B3LYP run on CuNbO3 (No. 167) finished: computed minimum direct energy gap = 1.784 eV; vs experiment: CuNbO3 (C2/m): smallest direct gap 2.09 eV (powder, diffuse reflectance)
optB86b-vdW run on Ca2Br3Cl (Pm) finished: computed band gap = 4.5 eV
PET-OMAD-S (machine-learned potential) run on B3NP2 (No. 156) finished: bulk modulus = 198 GPa
PBE run on AuCu2Sn (No. 59) finished: computed band gap = 0.0 eV
PBE+D3(BJ) run on Sb2Te3 (No. 166), biaxially strained by -0.5% in the (0001) plane finished: lattice parameter along the a axis = 4.251 Å, c-axis length = 30.02 Å, theoretical density = 6.641 g/cm³, avg. NN distance r_NN = 3.029 Å, shortest Sb nearest-neighbour distance = 3.000 Å, distance from antimony to the furthest atom in its first coordination sphere = 3.145 Å; vs experiment: unstrained Sb2Te3 (Bi2Te3-type rhombohedral, R-3m): a = 4.267, c = 30.451 Å (300 K, hexagonal setting, neutron powder diffraction); unstrained Sb2Te3 (R-3m): density 6.49 g/cm³
PBE+U run on Gd2Ir2O5S2 (No. 139) finished: lattice parameter along the a axis = 4.028 Å, c-axis length = 22.00 Å
PBE run on t-HfO2, biaxially strained by +2% in the (001) plane (remark: without LO-TO splitting) finished: highest optical phonon frequency at Γ = 625 cm-1; vs experiment: unstrained HfO2 (monoclinic, P21/c): highest zone-centre phonon 774 cm⁻¹ (highest Raman-active mode, Raman spectroscopy)
PBEsol run on Ge3SiO8 (R-3), +2.4% biaxial strain in the (0001) plane finished: E_strained − E_unstrained = 15.89 meV/atom, average in-plane stress (tensile positive) = 12.55 GPa
GFN1-xTB (tight binding) run on WTi3CN3 (No. 156), +0.5% [11-20] uniaxial strain finished: E_strained − E_unstrained = 0.392 meV/atom, σ (uniaxial, tension positive) = 2.099 GPa
PBEsol run on ZrVPd2Si4 (No. 123) finished: theoretical density = 6.821 g/cm³, avg. NN distance r_NN = 2.601 Å, lattice parameter along the a axis = 4.152 Å, c-axis length = 6.599 Å, average distance from the V site to its 7 nearest neighbors = 2.546 Å
PBE run on Fe2PBi (No. 187), pressurized to 2.5 GPa (remark: doubtful) finished: magnetic moment = 0.5 μB/atom
PET-OMat-S (machine-learned potential) run on Co2CuAl3 (C2/m) finished: Hill-averaged shear modulus G_H = 61.49 GPa, VRH-averaged elastic modulus E = 159.7 GPa